Calculated properties

As measured, SiO2 (P42/mnm) has a volume of 7.79 Å³/atom (diffraction). At the PBEsol level, stishovite (SiO2) [P42/mnm] shows a mean atomic volume of 8 A^3/atom.
According to PBE+D3, defect chalcopyrite ZnIn2Te4 has a mean atomic volume of 34 A^3/atom.
At the PBE+U level, monoclinic KMnCu2F7 [No. 12] shows a mean atomic volume of 15 A^3/atom.
According to PBEsol, tetragonal SmLaSb2Te2 [No. 99] (-1.5% biaxial strain in the (100) plane) has a mean atomic volume of 29 A^3/atom.
According to r2SCAN, trigonal MgZnO2 [No. 156] (P3m1 order with 17% unlike pairs) has a mean atomic volume of 12 A^3/atom.
Experiment gives unstrained Li2RhGa (F-43m) a volume of 13.72 Å³/atom (diffraction). According to PET-OMat-S (machine-learned potential), cubic Li2RhGa [No. 216] (-3% biaxial strain in the (001) plane) has a mean atomic volume of 13 A^3/atom.
At the PET-OMAD-S (machine-learned potential) level, rhombohedral Si3Ge7 [No. 160] shows a mean atomic volume of 22 A^3/atom.
In experiments on ZrN (Fm-3m), the volume is 11.99 Å³/atom (diffraction). According to CHGNet 0.3.0 (machine-learned potential), B1 ZrN has a mean atomic volume of 12 A^3/atom.
At the LDA level, MnGaSe2Cl [P2/m] (remark: not the ground state) shows a mean atomic volume of 21 A^3/atom.
According to PBEsol, trigonal Mo3Ru6Co [No. 156] (-1.5% biaxial strain in the (0001) plane) has a mean atomic volume of 13 A^3/atom.
According to PET-OMAD-S (machine-learned potential), tetragonal Ba2HfZrP4 [No. 99] has a mean atomic volume of 28 A^3/atom.
In experiments on Pt3In (Pm-3m), the volume is 15.86 Å³/atom (diffraction). According to PET-OMat-S (machine-learned potential), L12 Pt3In has a mean atomic volume of 17 A^3/atom.
In the lab, CoFe (Pm-3m) shows a volume of 11.66 Å³/atom (diffraction). According to PBE, hexagonal CoFe [No. 187] (remark: doubtful) has a mean atomic volume of 10 A^3/atom.
According to CHGNet 0.3.0 (machine-learned potential), orthorhombic Zr11VO24 [No. 25] has a mean atomic volume of 12 A^3/atom.
At the PET-OMat-S (machine-learned potential) level, GaAlO3 [Cm] (at 5 GPa) shows a mean atomic volume of 10 A^3/atom.
According to PET-OMat-S (machine-learned potential), monoclinic HgZnTe2 [No. 6] has a mean atomic volume of 33 A^3/atom.